Calculated properties

MnZnCl₄ in #12, 2D form, 1-layer slab by rVV10 → E_f -1.19 eV/atom
Cu in Fm-3m, (111) surface, 10.3 Å film by GGA-PBE → electronic density of states near the Fermi level (within about 0.2 eV) 0.313 states/eV per atom
Cd₂HgZnS₄ in #156, neutral Hg-on-Cd antisite defect (site 2 of 2), 32-atom supercell, elemental reference states by GGA-PBEsol → E_f 0.91 eV
TaVC₂ in #123, (110) surface plane, t_film = 8.6 Å by revPBE+SOC → electronic density of states near the Fermi level (within about 0.2 eV) 0.514 states/eV per atom
TaSi₃C₄ in #156, (112̄0) surface plane, t_film = 4.7 Å by r²SCAN (remark: doubtful: it includes the strain energy of another functional's geometry) → surface formation energy 2.41 J m⁻²
AuCdSn₂ in #164, (101̄0) surface plane, t_film = 11.7 Å by GGA-PBE (remark: doubtful: it includes the strain energy of another functional's geometry) → surface formation energy 0.54 J m⁻²
HfN in #194, (101̄0) surface plane, t_film = 10.9 Å by GGA-PBE → surface formation energy 2.03 J m⁻²
Bi₂O₂Te in #139, (101) surface plane, t_film = 11.4 Å by GGA-PBEsol → VBM depth below vacuum 3.96 eV
rock-salt HfC by LDA → electronic density of states near the Fermi level (within about 0.4 eV) 0.141 states/eV per atom
β-H₂NiO₂, neutral H-site vacancy, periodic cell with 45 atoms by rev-vdW-DF2 → total spin magnetic moment of the cell 17 μB, highest spin moment of any atom 1.565 μB
GeSe₂, In at the Ge position in a sheet, site fraction 1/12 by LDA → work function φ 5.79 eV
Cr₂Tl in #139, (100) surface plane, t_film = 4.5 Å by GGA-PBE (remark: doubtful) → calculated electronic band gap 0.00 eV
MoSeTe in P-6m2 by rev-vdW-DF2 → E_f -0.44 eV/atom
hcp Fe by MS2 → calculated electronic band gap 0.00 eV; vs measured: Fe (Im-3m): band gap 0 eV (a metal, no gap)
BAs, Ge at the B position in a sheet, site fraction 1/16 by GGA-PBE (remark: doubtful) → CBM depth below vacuum 4.86 eV
InGaAlAs₃ in #156, (112̄0) surface plane, t_film = 8.2 Å by LDA (remark: doubtful: it includes the strain energy of another functional's geometry) → surface formation energy 0.72 J m⁻²
MgCdZnO₃ in #164 by SevenNet-l3i5 (machine-learned potential) → elastic modulus C44 52.23 GPa, ν_VRH 0.338
In₃GaSe₃S in #6, 2D form, 2-layer slab by PBE0@PBE → calculated lowest direct bandgap 2.474 eV
HfTiSnSiO₈ in #119 by GGA-PBEsol → conduction-band effective mass 2.16 m_e
face-centered cubic Ru, (110) surface plane, t_film = 5.3 Å by GGA-PBEsol → work function φ 4.70 eV; vs measured: Ru (hcp, P63/mmc): work function 4.52 eV (photoelectric)
Be in #194 by GGA-PBE → electronic density of states near the Fermi level (within about 0.2 eV) 0.068 states/eV per atom
YCl in #166, 2D form, 1-layer slab by rev-vdW-DF2 → cleavage energy E_cl 0.23 J m⁻²
TiPtSe₄ in #164, neutral Pt-site vacancy, periodic cell with 24 atoms by PBE+D3(BJ) → mean radial displacement of the defect's first coordination shell (positive outward) -0.182 Å, greatest distance moved by any host atom 0.517 Å
AsPTe₃ in #12, 2D form, 2-layer slab by optB86b-vdW → VBM depth below vacuum 4.62 eV